{"formula": "monoclinic ordered Sn0.25Ge0.375Si0.375", "sg": "#6", "xc": "PET-OMat-S (machine-learned potential)", "formation energy [eV atom⁻¹]": 0.11}
{"formula": "TaWTe4", "case": "two-dimensional structure, in-plane strain: +2%, biaxial", "xc": "MS2", "WF [eV]": 5.10}
{"formula": "alpha-PbO2-type magnesium hydride", "case": "-2% (001) biaxial strain", "xc": "PBE", "lowest Γ-point phonon frequency excluding acoustic modes (imaginary reported as negative) [cm⁻¹]": 185.7, "ε∞ (isotropic average)": 4.045, "direction-averaged n(0)": 2.011, "experimental value": "unstrained MgH2 (alpha, rutile type, P42/mnm): refractive index 1.96 (at 589.3 nm, along c, optical measurement)"}
{"formula": "tetragonal PtNiGa2", "sg": "#123", "case": "(001)-plane biaxial strain: +2.4%, cell clamped out of plane", "xc": "PBEsol", "nearest-neighbor distance averaged over all atoms [Å]": 2.599, "shortest bond length from Ni to its first coordination sphere [Å]": 2.569, "maximum first-shell Ni–neighbour separation r_max [Å]": 2.569}
{"formula": "trigonal Ga2Al4NAs5", "sg": "#156", "xc": "PET-MAD-S 1.6 (machine-learned potential)", "volume [Å^3/atom]": 20.8}
{"formula": "HfZrO4", "sg": "Cmmm", "case": "+1.5% biaxial strain in the (001) plane, other dimensions held", "xc": "PBEsol", "remark": "doubtful", "me* [m0]": 0.87}
{"formula": "trigonal InGaAlN3", "sg": "#156", "case": "+2.4% strain applied along the [0001] axis", "xc": "HSE06@PBE", "theoretical minimum vertical band gap [eV]": 1.345}
{"formula": "TiWCo6", "sg": "P4/mmm", "case": "+2.25% biaxial strain in the (001) plane", "xc": "PET-OMat-S (machine-learned potential)", "elastic strain energy [meV/atom]": 10.27, "average in-plane stress (σxx + σyy)/2 (tensile > 0) [GPa]": 6.168}
{"formula": "LuAgPF", "sg": "R3m", "xc": "PBE+D3(BJ)", "unit cell dimension a [Å]": 4.104, "lattice constant c [Å]": 13.47, "mass per unit volume [g/cm3]": 8.436, "nearest-neighbor distance averaged over all atoms [Å]": 2.432, "shortest bond length from F to its first coordination sphere [Å]": 2.419, "maximum first-shell F–neighbour separation r_max [Å]": 2.419}
{"formula": "MgCdSSe", "sg": "R3m", "case": "+1.5% uniaxial strain along [11-20]", "xc": "PBEsol", "lattice constant c [Å]": 20.21, "mass per unit volume [g/cm3]": 4.039, "nearest-neighbor distance averaged over all atoms [Å]": 2.495, "shortest bond length from S to its first coordination sphere [Å]": 2.441, "maximum first-shell S–neighbour separation r_max [Å]": 2.548, "⟨ε⊥⟩ [%]": -0.552}
{"formula": "CoCO3", "sg": "R-3c", "case": "-1.5% uniaxial strain along [0001]", "xc": "r²SCAN", "volume [Å^3/atom]": 9.2, "experimental value": "unstrained CoCO3 (R-3c): volume 9.39 Å³/atom (diffraction)"}
{"formula": "antiperovskite Co3InN", "xc": "PET-OMat-S (machine-learned potential)", "volume [Å^3/atom]": 11.4}
{"formula": "trigonal ordered Ga0.875Al0.125P", "sg": "#156", "xc": "PET-MAD-S 1.6+D3(BJ) (machine-learned potential)", "volume [Å^3/atom]": 20.0}
{"formula": "orthorhombic lead(II) oxide", "sg": "#31", "xc": "LDA", "remark": "doubtful", "volume [Å^3/atom]": 17.6, "experimental value": "PbO (P4/nmm): volume 19.65 Å³/atom (30 K, diffraction)"}
{"formula": "hexagonal AlBNP", "sg": "#187", "case": "-0.8% (0001) biaxial strain", "xc": "PBE+D3(BJ)", "volume [Å^3/atom]": 13.8}
{"formula": "orthorhombic HfMnCo", "sg": "#74", "xc": "r²SCAN", "remark": "not the ground state", "density of states N(E) averaged over approximately EF ± 0.2 eV [states/eV per atom]": 0.883, "spin polarization ratio near the Fermi energy [%]": -6.94, "max. atomic spin moment ms [μB]": 2.344}
{"formula": "tetragonal ZrVTe8", "sg": "#89", "case": "+0.5% strain applied along the [110] axis", "xc": "PBEsol", "⟨ε⊥⟩ [%]": -0.108}
{"formula": "monoclinic ordered Ga0.5Al0.5As", "sg": "#8", "xc": "r²SCAN", "volume [Å^3/atom]": 22.8}
{"formula": "trigonal silica", "sg": "#152", "case": "+1.2% (0001) biaxial strain", "xc": "LDA", "relative change in the (0001) interplanar spacing [%]": -0.232}
{"formula": "cubic NaTaO3", "sg": "Pm-3m", "case": "at 8 GPa", "xc": "HSE06", "theoretical minimum vertical band gap [eV]": 4.615, "experimental value": "NaTaO3 (orthorhombic, Pnma) at ambient pressure: band gap 4.1 eV (direct)"}
{"formula": "Hf2ZrTiO8", "sg": "Pmm2", "case": "at 15 GPa", "xc": "PBE", "remark": "doubtful: the differences between the cells may be largely numerical noise or rounding", "me* [m0]": 1.27}
{"formula": "tetragonal tantalum arsenide", "sg": "#109", "xc": "PET-MAD-S 1.6+D3(BJ) (machine-learned potential)", "bulk modulus B [GPa]": 159}
{"formula": "hexagonal titanium orthosilicate", "sg": "#186", "case": "+1% (0001) biaxial strain", "xc": "rigid-ion Morse (force field)", "elastic strain energy [meV/atom]": 2.295, "average in-plane stress (σxx + σyy)/2 (tensile > 0) [GPa]": 1.864}
{"formula": "monoclinic La4B2N5", "sg": "#12", "case": "-1.6% strain applied along the [100] axis", "xc": "PBEsol", "density of states N(E) averaged over approximately EF ± 0.4 eV [states/eV per atom]": 0.142, "elastic strain energy [meV/atom]": 2.713, "applied uniaxial stress (σ > 0 for tension) [GPa]": -3.721}